According to DFT-PBE, the (010) face of orthorhombic VTiSi₄ [Amm2, orthorhombic] (3.5-Å-thick slab) has a surface energy of 2.01 J/m2.
According to DFT (r2SCAN), a neutral vacant S site (Va(S)) (site 1 of 3) in trigonal ordered TiS₁.₅Se₀.₅ [P3m1, trigonal] (24 atoms per supercell, pure elements as reference) (remark: doubtful: it includes the strain energy of another functional's geometry) has a formation enthalpy of 2.89 eV.
At the DFT (r2SCAN) level, the (100) face of orthorhombic Ga₂InPAs₂ [Imm2, orthorhombic] (6.1-Å-thick slab) shows an electron affinity of 4.65 eV.
At the WC level, the (11-20) face of δ-WN [P-6m2, hexagonal] (8.6-Å-thick slab) shows a density of electronic states g(E) within roughly 0.2 eV on either side of the Fermi level of 0.515 states/eV per atom.
According to DFT-PBEsol, spinel Ga₂MgO₄ [Fd-3m, cubic] has an E_form of -2.25 eV per atom.
According to DFT-PBE, Cu substituting for Pd (Cu(Pd)) in rhombohedral PdBeF₆ [R-3, rhombohedral] (1/4 substitution) has an a-axis lattice constant of 4.835 angstrom, a unit-cell edge length c of 12.73 angstrom, an average distance from the impurity site to the 6 nearest atoms of 1.968 angstrom and a ΔV_atom/V_atom of -0.091 %.
According to AM05, the neutral O interstitial (Oᵢ) in trigonal Ga₆P₅As [P3m1, trigonal] (36 atoms per supercell, pure elements as reference) (remark: doubtful: it includes the strain energy of another functional's geometry) has a formation enthalpy of -1.12 eV.
According to DFT-PBEsol, a (110) film of CdSe (about 8 Å thick) has a density of electronic states g(E) within roughly 0.2 eV on either side of the Fermi level of 0.076 states/eV per atom.
At the DFT-PBE level, orthorhombic ZnGeN₂ shows an a-axis lattice constant of 5.511 angstrom, a unit-cell parameter b of 6.496 angstrom, a unit-cell edge length c of 5.249 angstrom, a theoretical density of 5.869 g/cm3, a mean nearest-neighbor separation of 1.919 angstrom and a minimum atomic pair distance r_min of 1.873 angstrom. When it is measured, a = 5.467, b = 6.446, c = 5.191 Å (powder XRD, on the paper's own axes).
According to vdW-DF-cx, the (11-20) surface of ZrTa2C3 [P-3m1] (9.6 Å film) has a work function of 3.53 eV.
At the LAK level, the (100) face of alpha-cristobalite-like CO₂ (8.2-Å-thick slab) shows an ionization potential of 9.89 eV.
According to DFT-PBE, the (010) face of monoclinic CuAgS₂ [P2₁/c, monoclinic] (9.3-Å-thick slab) has a surface energy of 0.76 J/m2.